First-principles data

optPBE-vdW run on vanadium germanide V₁₀Ge₇ (space group #162) (remark: doubtful: it includes the strain energy of another functional's geometry) finished: formation energy = -0.28 eV/atom
PET-MAD-S 1.6 (machine-learned potential) run on Si₈CGe₇ (space group #6) finished: formation energy = 0.13 eV/atom
PET-OMat-S (machine-learned potential) run on intermetallic MgRhNiIn (space group #216) finished: formation energy = -0.35 eV/atom
PBEsol run on ZrMo2B4 (space group Immm) finished: formation energy = -0.72 eV/atom
HSE06 run on Mg2Cd4Te3Se3 (space group P1) finished: formation energy = -0.84 eV/atom
r2SCAN run on AuCuSeS₃ (space group #11) finished: formation energy = -0.11 eV/atom
PBEsol run on Pd10SeS (space group P-1) finished: formation energy = -0.10 eV/atom
SCAN+rVV10 run on ordered Mg₀.₅Hg₀.₅S (space group #8) (remark: doubtful: it includes the strain energy of another functional's geometry) finished: formation energy = -0.94 eV/atom
r²SCAN+D3(BJ)+SOC run on intermetallic BaPtGa₃ (space group #107) (remark: doubtful: it includes the strain energy of another functional's geometry) finished: formation energy = -0.69 eV/atom
MS0 run on ScPtGa (space group P-62m) (remark: doubtful: it includes the strain energy of another functional's geometry) finished: formation energy = -1.18 eV/atom
HSE06 run on TiCo (space group Pnma) (remark: doubtful: it includes the strain energy of another functional's geometry) finished: formation energy = -0.06 eV/atom [expt.: TiCo (Pm-3m): formation enthalpy -82.6 kJ/mol (298 K, direct synthesis calorimetry)]
PBEsol run on TeSeO₄ (space group #46) finished: formation energy = -0.95 eV/atom
HSE06 run on Ba₄C₂N₄Br₂ICl (space group #1) finished: formation energy = -1.57 eV/atom
PBEsol run on Zr5Te4 (space group I4/m) finished: formation energy = -0.92 eV/atom
optB88-vdW run on AgAuHgO4 (space group P-1) (remark: doubtful: it includes the strain energy of another functional's geometry) finished: formation energy = -0.39 eV/atom
r²SCAN+D3(BJ) run on Y6C3Br4Cl2 (space group P-1) finished: formation energy = -1.78 eV/atom